Calculated properties

| Crystal | Symmetry | System | Functional | Cell volume per atom [Å³/atom] | lab value |
|---|---|---|---|---|---|
| Si4CGe3 | Amm2 | - | GGA-PBEsol | 18.3 | - |
| LaGe5 | Immm | +2.25% biaxial strain in the (100) plane | GGA-PBEsol | 21.0 | - |
| BaY | #65 | - | HSE06 hybrid DFT | 44.0 | - |
| MgCu2SiSeTe3 | Cm | - | r2SCAN meta-GGA | 26.2 | - |
| TaAl5 | #123 | - | WC | 16.3 | - |
| fcc Ir | Fm-3m | - | rMS-RPBEl | 14.0 | volume 14.15 Å³/atom (diffraction) |
| Hf2ZrC2 | #166 | - | GGA-PBEsol | 14.8 | - |
| Nb5In3 | #65 | - | optPBE-vdW | 19.4 | - |
| Mg2NiAg | #123 | - | BEEF-vdW | 16.7 | - |
| CaIn2SnO6 | #146 | +1.5% biaxial strain in the (10-10) plane | r2SCAN meta-GGA | 13.2 | - |
| Mg5CdS6 | #8 | - | CHGNet 0.3.0 (machine-learned potential) | 23.6 | - |
| LaMnSi3 | #107 | - | mBEEF | 17.1 | - |
| TiRuW2N4 | Amm2 | - | r2SCAN+SOC | 10.1 | - |
| CaAuF5 | P-1 | - | r2SCAN meta-GGA | 17.0 | - |
| L12 Mn3Pt | #221 | - | HSE06 hybrid DFT | 16.2 | volume 14.08 Å³/atom (diffraction) |
| niobium disulfide | #166 | - | HSE06+D3(BJ) | 18.4 | - |